r2SCAN+D3(BJ) run on Pt₂Sn₂TiSe₁₀ in C2/m, monoclinic, under an applied pressure of 3 GPa finished: density of states within about 0.4 eV of the Fermi level = 0.167 states/eV per atom
AM05 run on Cu₂Mn in Cmcm, orthorhombic finished: density of states within about 0.4 eV of the Fermi level = 0.395 states/eV per atom, spin polarisation near the Fermi level = -10.56 %, largest spin moment on one atom = 3.520 μB
r2SCAN meta-GGA run on Nb₃Ta₃HfC₇ in R3m, rhombohedral, under an applied pressure of 5 GPa finished: density of states within about 0.4 eV of the Fermi level = 0.295 states/eV per atom
OFR2 run on NiV₅ in P6₃/mmc, hexagonal, lattice parameters set to Ta₅Ni values (remark: doubtful) finished: density of states within about 0.4 eV of the Fermi level = 1.402 states/eV per atom, spin polarisation near the Fermi level = -1.50 %, largest spin moment on one atom = 1.783 μB
DFT (PBEsol) run on Cr6Al2GaB6 in C2/m, +2% biaxial strain in the (100) plane finished: density of states within about 0.4 eV of the Fermi level = 0.608 states/eV per atom, energy relative to the unstrained cell = 11.27 meV/atom, mean in-plane stress, positive in tension = 9.924 GPa
DFT-LDA run on Co₃RuSi₈ in Cmmm, orthorhombic, under an applied pressure of 4 GPa finished: density of states within about 0.4 eV of the Fermi level = 0.401 states/eV per atom
DFT-LDA run on WNb in Cmmm, orthorhombic finished: density of states within about 0.4 eV of the Fermi level = 0.741 states/eV per atom
r2SCAN meta-GGA run on SnCu₆O₈ in Fm3̄m, cubic, under an applied pressure of 3 GPa finished: density of states within about 0.4 eV of the Fermi level = 0.426 states/eV per atom
DFT (PBEsol) run on AlTa₈P₃ in P422, tetragonal finished: density of states within about 0.4 eV of the Fermi level = 0.617 states/eV per atom
MVS run on TaVIr10 in Imm2, +3.6% biaxial strain in the (001) plane finished: density of states within about 0.4 eV of the Fermi level = 0.882 states/eV per atom
r2SCAN+D3(BJ) run on elemental phosphorus (P) in Pa3̄, cubic, under an applied pressure of 4.5 GPa (remark: doubtful) finished: density of states within about 0.4 eV of the Fermi level = 0.311 states/eV per atom
r2SCAN meta-GGA run on TaW3S5Te3 in P3m1, -2.25% biaxial strain in the (0001) plane, other dimensions held finished: density of states within about 0.4 eV of the Fermi level = 0.223 states/eV per atom
BLYP run on CuPd₂CaSrGe₃ in P1, triclinic, -1% uniaxial deformation along [001] finished: density of states within about 0.4 eV of the Fermi level = 0.524 states/eV per atom
revTPSS run on Co3Ni5Ge4 in P3m1 (remark: doubtful: a missing or small moment may come from starting with too little spin, or none) finished: density of states within about 0.4 eV of the Fermi level = 0.754 states/eV per atom
BEEF-vdW run on Al₄Ir₂Fe in P4₂/mmc, tetragonal finished: density of states within about 0.4 eV of the Fermi level = 0.358 states/eV per atom, energy relative to the I4/mmm order = -11.10 meV/atom
DFT (PBEsol) run on InLa₃N₂ in P6₃/mmc, hexagonal finished: density of states within about 0.4 eV of the Fermi level = 0.647 states/eV per atom
WC run on NiPt in R3̄m, rhombohedral, FM ordering finished: density of states within about 0.4 eV of the Fermi level = 1.446 states/eV per atom, spin polarisation near the Fermi level = -45.87 %, largest spin moment on one atom = 0.745 μB [measured: Ni0.5Pt0.5 (alloy, Fm-3m): ordered moment 0.28 μB (for Ni, magnetic diffuse neutron scattering)]
r2SCAN meta-GGA run on Cu₄MgCaSr₂Sb₄ in C2/m, monoclinic, (001)-plane biaxial strain: -1% finished: density of states within about 0.4 eV of the Fermi level = 0.087 states/eV per atom, energy relative to the unstrained cell = 1.680 meV/atom, mean in-plane stress, positive in tension = -1.148 GPa
r2SCAN meta-GGA run on SnAlRu₃Y in P6₃/mmc, hexagonal, (0001)-plane biaxial strain: +2.4% finished: density of states within about 0.4 eV of the Fermi level = 1.031 states/eV per atom, energy relative to the unstrained cell = 15.88 meV/atom, mean in-plane stress, positive in tension = 5.629 GPa
DFT (PBEsol) run on VRb₂Cl₂Br₄ in I4/mmm, tetragonal, spin spiral with a rotation angle of 120° finished: density of states within about 0.4 eV of the Fermi level = 0.453 states/eV per atom, largest spin moment on one atom = 1.035 μB, energy relative to the parallel start = 20.32 meV per V atom
DFT (PBEsol) run on VFeAs2 in Pmc21, spins up-down-up-down finished: density of states within about 0.4 eV of the Fermi level = 0.914 states/eV per atom, largest spin moment on one atom = 1.099 μB, energy relative to the parallel start = 30.31 meV per Fe atom
DFT (PBEsol) run on AgS in C2/c, monoclinic finished: density of states within about 0.4 eV of the Fermi level = 0.382 states/eV per atom, shear modulus (Hill average) = 14.27 GPa, Young's modulus (Hill average) = 39.07 GPa, Poisson's ratio (Hill average) = 0.368, longitudinal speed of sound in a polycrystal = 3.354 km/s, transverse speed of sound in a polycrystal = 1.531 km/s
rev-vdW-DF2 run on Sn₂Si₅C₄Ge₃ in R3m, rhombohedral, under an applied pressure of 0.5 GPa finished: density of states within about 0.4 eV of the Fermi level = 0.198 states/eV per atom
TM run on Tl₃Pu in Pm3̄m, cubic, +4.5% (111) biaxial strain, out-of-plane dimension fixed finished: density of states within about 0.4 eV of the Fermi level = 1.942 states/eV per atom, largest spin moment on one atom = 5.534 μB